Zn(C3H2O2N3)(HCO2) (Pca21): theory against experiment

Volume: calculated: r2SCAN meta-GGA 11.87 Å³/atom; r2SCAN+rVV10 11.29 Å³/atom | lab: 11.68 Å³/atom (123 K, diffraction)